First-principles data

- Co-Pd-In-Sn compound Co3Pd3In2Sn2 in Pmm2: DFT (PBEsol) cell volume per atom 16.9 Å³ per atom
- half-Heusler titanium cobalt antimonide in F-43m: DFT (PBE) cell volume per atom 17.2 Å³ per atom
- Pb2ZrGeO6 in I4mm, Amm2 order with 100% unlike pairs: PBE+D3(BJ) E − E(Pmm2 ordering) -31.23 meV atom⁻¹
- cadmium selenite in Pnma: DFT (PBE) cell volume per atom 14.4 Å³ per atom; vs experimental value: volume 13.43 Å³/atom (298 K, diffraction)
- Pt-In compound PtIn2 in Fm-3m, P = 4 GPa: DFT (PBEsol) DOS within ~0.2 eV of E_F 0.367 states/eV per atom, Fermi-surface average of v_F 11.68 10⁵ m/s
- In7N2P3As2 in Cm, -1.5% biaxial strain in the (010) plane, other dimensions held: DFT (PBEsol) strain energy E_s 5.996 meV atom⁻¹, average in-plane stress (tensile positive) -2.817 GPa
- Mg2SbBr in R3m: PBE+D3(BJ) ΔH_f -0.56 eV per atom
- ErGa3 in Pm-3m, at 10 GPa: DFT (PBE) DOS within ~0.2 eV of E_F 2.242 states/eV per atom, Fermi-surface average of v_F 1.248 10⁵ m/s, DOS spin polarization near E_F -88.08 %, largest on-site spin moment 2.586 μB
- LaAlGe in I41md: DFT (PBEsol) ΔH_f -0.74 eV per atom
- K2AgGaCl6 (potassium silver gallium chloride) in Fm-3m, -1% equibiaxial strain in (111): DFT (PBEsol) strain energy E_s 0.935 meV atom⁻¹, average in-plane stress (tensile positive) -0.404 GPa
- LiZrS2 in R3m: DFT (PBEsol) calculated E_g 0.00 eV
- Ca3CTe in Pm-3m, uniaxially strained by -1.5% along [001]: RPBE cell volume per atom 26.1 Å³ per atom
- Ag-Cu-In compound Ag3CuIn8 in C222: r²SCAN+D3(BJ) (remark: doubtful) DOS within ~0.4 eV of E_F 0.297 states/eV per atom
- NbWO4 (niobium tungsten oxide) in Cmmm: PET-MAD-S 1.6 (machine-learned potential) (remark: without LO-TO splitting) highest optical phonon frequency at Γ 716 1/cm
- LiNbBr3 in P63/mmc: SevenNet-l3i5 (machine-learned potential) (remark: doubtful: it relaxed to a cell whose proportions differ from the given one's by over 8%) ΔH_f -0.90 eV per atom
- FeO in Fm-3m: DFT (PBE) (remark: doubtful) cell volume per atom 10.0 Å³ per atom; vs experimental value: volume 10.12 Å³/atom (298 K, diffraction)